RbBaScSi3O9 (P21/c): theory against experiment

Volume
- calculated, DFT (r2SCAN): 14.1 Å³/atom
- experiment: 14.05 Å³/atom (diffraction)